{"formula": "CsICl₂", "sg": "R-3m, no. 166", "xc": "GW (G₀W₀@PBE)", "computed smallest direct gap [eV]": 4.777}
{"formula": "cubic perovskite SrTiO₃", "case": "at the lattice parameters of BaTiO₃", "xc": "GW (G₀W₀@LDA)", "computed smallest direct gap [eV]": 3.541, "measured": "unstrained SrTiO3 (cubic perovskite, Pm-3m): smallest direct gap = 3.77 eV (single crystal, 300 K, spectroscopic ellipsometry)"}
{"formula": "Cd3ZnSe4", "sg": "Pm", "xc": "PBEsol+SOC", "computed smallest direct gap [eV]": 0.473}
{"formula": "Zn2STe", "sg": "P3m1", "xc": "HSE", "computed smallest direct gap [eV]": 1.166}
{"formula": "KAsO₂", "sg": "Pbcm, no. 57", "case": "ε_biax = -1% in the (100) plane", "xc": "PW91", "computed smallest direct gap [eV]": 3.708}
{"formula": "Sc₆InN₇", "sg": "C2/m, no. 12", "case": "shear strain of +2.25% between the [010] and [100] directions", "xc": "GGA-PBE", "computed smallest direct gap [eV]": 1.131}
{"formula": "AlB₃N₄", "sg": "Imm2, no. 44", "xc": "GFN1-xTB (tight binding)", "remark": "doubtful: it relaxed to a cell whose proportions differ from the given one's by over 8%", "computed smallest direct gap [eV]": 1.501}
{"formula": "ScNbP2Br2", "sg": "Pm", "xc": "HSE", "computed smallest direct gap [eV]": 1.473}
{"formula": "Al2SiO5", "sg": "Pnnm", "xc": "HSE06@PBE", "computed smallest direct gap [eV]": 6.778, "measured": "band gap = 9.2 eV (andalusite, 300 K, normal-incidence specular reflectance)"}
{"formula": "TiSiC₂", "sg": "Cm, no. 8", "case": "under 6 GPa pressure", "xc": "AM05", "computed smallest direct gap [eV]": 0.974}
{"formula": "GaTaCl8", "sg": "P2", "case": "on the lattice of InTaCl8", "xc": "PBE+D3(BJ)", "computed smallest direct gap [eV]": 2.727}
{"formula": "ordered Ge₀.₁Si₀.₉", "sg": "Cm, no. 8", "case": "ε_[010] = +1%, uniaxial", "xc": "HSE06@PBE", "computed smallest direct gap [eV]": 1.535}
{"formula": "zircon-type ScPO₄", "xc": "WC", "computed smallest direct gap [eV]": 4.749}
{"formula": "Cd₃S₂Se", "sg": "P-3m1, no. 164", "xc": "LAK", "computed smallest direct gap [eV]": 1.295}
{"formula": "MgI₂", "sg": "P6₃mc, no. 186", "xc": "PBEsol+D3", "computed smallest direct gap [eV]": 3.781}
{"formula": "WMo₃S₆Se₂", "sg": "P3m1, no. 156", "xc": "PBE0", "computed smallest direct gap [eV]": 2.279}
{"formula": "γ-Ge₃N₄", "sg": "Fd-3m, no. 227", "xc": "PBE+D3", "computed smallest direct gap [eV]": 2.197}
{"formula": "RbSbF6", "sg": "R-3", "case": "+2.4% biaxial strain in the (10-10) plane, other dimensions held", "xc": "PBE0@PBE", "computed smallest direct gap [eV]": 8.235}
{"formula": "Pb₅Ge₃O₈", "sg": "Cm, no. 8", "case": "ε_biax = -2% in the (010) plane", "xc": "rev-vdW-DF2", "computed smallest direct gap [eV]": 0.732}
{"formula": "Ca2AlTaO6", "sg": "P4/mmm", "xc": "HSE06@PBE", "computed smallest direct gap [eV]": 4.208}
{"formula": "Ba2ZrSnO6", "sg": "P4/mmm", "xc": "r²SCAN", "computed smallest direct gap [eV]": 3.297, "measured": "BaZr0.5Sn0.5O3 (alloy, Pm-3m): band gap = 4.2 eV (UV-vis diffuse reflectance at room temperature)"}
{"formula": "ordered Sc₀.₇₅Al₀.₂₅N", "sg": "R-3m, no. 166", "xc": "B3LYP+D3(BJ)-ATM", "computed smallest direct gap [eV]": 3.076}
{"formula": "cubic PbZrO3", "sg": "Pm-3m", "xc": "mBJ", "computed smallest direct gap [eV]": 3.486}
{"formula": "LaPb₂TaO₆", "sg": "R-3, no. 148", "case": "shear strain of +3.6% between the [11-20] and [0001] directions", "xc": "HSE06@PBE", "computed smallest direct gap [eV]": 3.891}
{"formula": "BiAlO3", "sg": "R32", "xc": "HSE06@PBE", "computed smallest direct gap [eV]": 2.140}
{"formula": "Pb6HgZnS8", "sg": "P2/m", "xc": "GGA-PBE", "computed smallest direct gap [eV]": 1.044}
{"formula": "InGaZnO₄", "sg": "R3m, no. 160", "xc": "GGA-PBE", "computed smallest direct gap [eV]": 0.994, "measured": "InGaZnO4 (R-3m): band gap = 3.27 eV (powder, optical gap)"}
{"formula": "InAlO₃", "sg": "P6₃/mmc, no. 194", "case": "ε_biax = +0.75% in the (0001) plane", "xc": "r²SCAN", "computed smallest direct gap [eV]": 3.269}
{"formula": "wurtzite AlAs", "sg": "P6₃mc, no. 186", "xc": "GW (G₀W₀@PBE)", "computed smallest direct gap [eV]": 2.519, "measured": "AlAs (zinc blende, F-43m): smallest direct gap = 2.9 eV (photoresponse of surface barrier contact)"}
{"formula": "Pb₂ZrTiO₆", "sg": "P4/mmm, no. 123", "xc": "HSE03", "computed smallest direct gap [eV]": 3.120}
{"formula": "GeSi3O8", "sg": "C2/m", "xc": "HSE", "computed smallest direct gap [eV]": 6.282}
{"formula": "Cu2InGaO4", "sg": "P-3m1", "xc": "GW (G₀W₀@PBE)", "computed smallest direct gap [eV]": 2.241}